Mn5Ge3 (P63/mcm): calculated and measured properties

Lattice constant c. Experiment gives 5.04 Å (polycrystal). Calculations give 4.972 Å with DFT (PBE).

Net moment. In the lab it is 1.56 μB (saturation moment per atom, Mn5Si3 type) and 1.62 μB/atom (on a bulk sample). Calculations give 1.659 μB/atom with DFT (PBEsol), 1.653 μB/atom with DFT (PBE), 1.919 μB/atom with r2SCAN meta-GGA, 1.664 μB/atom with AM05, 1.704 μB/atom with WC and 1.894 μB/atom with r2SCAN+rVV10.

Lattice constant a. In the lab it is 7.184 Å (hexagonal). Calculations give 7.139 Å with DFT (PBE).

Band gap. Measurements give 0 eV (metallic, no gap). Calculations give 0.00 eV with AM05, 0.00 eV with DFT (PBEsol), 0.00 eV with r2SCAN meta-GGA, 0.00 eV with WC, 0.00 eV with DFT (PBE) and 0.00 eV with r2SCAN+rVV10.

Resistivity at 300 K. Measurements give 245 μΩ cm (single crystal, 320 K, PPMS resistivity). Calculations give 95 μΩ cm with DFT (PBEsol).